chalcopyrite AgGaSe2 by B3PW91 → volume 25.3 Å3/atom; vs measured: volume = 24.26 Å³/atom (diffraction)
In3GaAl2N6 [P3m1], biaxially strained by -1.2% in the (0001) plane by DFT-HSE06 → volume 12.8 Å3/atom
Au2In2Te3Se [P1] by r²SCAN-L → volume 31.4 Å3/atom
HfSn2 [Cmcm], -0.75% biaxial strain in the (001) plane by DFT-PBEsol → volume 22.0 Å3/atom
Nb3Zn [Pm-3m] by DFT-r2SCAN → volume 17.0 Å3/atom
Mg2CaBN3 [P63/mmc], biaxially strained by -1% in the (0001) plane by LAK → volume 14.3 Å3/atom
W [Im-3m], +0.75% uniaxial strain along [110] by DFT-PBEsol → volume 15.7 Å3/atom; vs measured: unstrained W (Im-3m): volume = 15.85 Å³/atom (diffraction)
LuCuO2 [R-3m], +2% biaxial strain in the (10-10) plane by MS0 → volume 14.9 Å3/atom
Rh3NiGa2 [Cmmm] by DFT-HSE06 → volume 13.2 Å3/atom
α-Sn [Fd-3m], -0.5% biaxial strain in the (110) plane by DFT-r2SCAN → volume 35.1 Å3/atom; vs measured: unstrained Sn (Fd-3m): volume = 34.19 Å³/atom (diffraction)
Ga4N3As [P3m1], biaxially strained by +3% in the (10-10) plane by r²SCAN+D3(BJ)-ATM → volume 14.2 Å3/atom
Mg3Zn2Se2Te3 [R3m], biaxially strained by +3% in the (10-10) plane by DFT-PBEsol → volume 29.3 Å3/atom
cubic KTaO3 by SevenNet-l3i5 (machine-learned potential) → volume 13.1 Å3/atom; vs measured: volume = 12.69 Å³/atom (298 K, diffraction)
Ba2RuRhSn2 [P-4m2] by DFT-PBEsol → volume 27.8 Å3/atom
Sc3Ir2Cu [Cmmm] by DFT-PBEsol → volume 16.3 Å3/atom
In2Ga2S3Te [Cm] by HSE06+D3(BJ) → volume 24.9 Å3/atom
BaS3 [P-421m], biaxially strained by +1.5% in the (001) plane by DFT-r2SCAN → volume 25.6 Å3/atom; vs measured: unstrained BaS3 (P21212): volume = 24.16 Å³/atom (diffraction)
SrAl2H2 [P-3m1] by DFT-HSE06 → volume 16.7 Å3/atom; vs measured: volume = 16.75 Å³/atom (diffraction)
In4AlN5 [R3m], -1.5% uniaxial strain along [1-100] by HISS → volume 14.1 Å3/atom
Ga2Al3P4As [Imm2], biaxially strained by -1.2% in the (010) plane by DFT-r2SCAN → volume 20.5 Å3/atom
Ra2PdO3 [Immm] by DFT-PBEsol → volume 18.3 Å3/atom
La3YIn4S12 [Pm] by MACE-MPA-0 (machine-learned potential) → volume 23.5 Å3/atom
YCoGe [P4/nmm] by PET-OMat-S (machine-learned potential) → volume 18.3 Å3/atom
LiAuCl2 [I-42d] by DFT-r2SCAN → volume 23.0 Å3/atom